Calculated properties

According to r2SCAN+rVV10, Sr2GeN2 in Cmce has a volume of 19 Å³ per atom. When Sr2GeN2 (P42/mbc) is measured, the volume is 18.74 Å³/atom (diffraction). At the r2SCAN level, LaAgBiSb in P4/nmm, #129 shows a volume of 28 Å³ per atom. At the HSE06 with spin-orbit coupling level, Na3CuC4 in R3m shows a computed band gap of 3.5 eV. According to r2SCAN, Ir$_2$B$_3$ in Cm, #8 (no spin) has a formation energy of -0.1 eV per atom. At the r2SCAN+U level, La$_2$CoO$_4$ in Ibam, #72 (remark: the magnetic order is undecided) shows a largest atomic moment of 2.49 μB, a magnetisation of 0.26 T and a lead of parallel spins over the best other order of 0.0 meV per magnetic atom. Measurements on La2CoO4 (Cmce) find an ordered moment of 2.9 μB (for Co). According to r2SCAN+rVV10, Ta$_4$AlC$_3$ MAX phase has a formation energy of -0.7 eV per atom. According to r2SCAN+rVV10, CsPt$_3$Bi$_3$ in P$\bar{3}$m1, #164 has a density of 9.60 g/cm³, a cohesive energy of 3.87 eV/atom and a states at Fermi level of 0.129 per eV per atom. At the r2SCAN level, Ag2MnTeO6 in P-31c shows a density of 6.47 g/cm³, an energy above competing phases of -34 meV/atom and a cohesive energy of 3.94 eV/atom.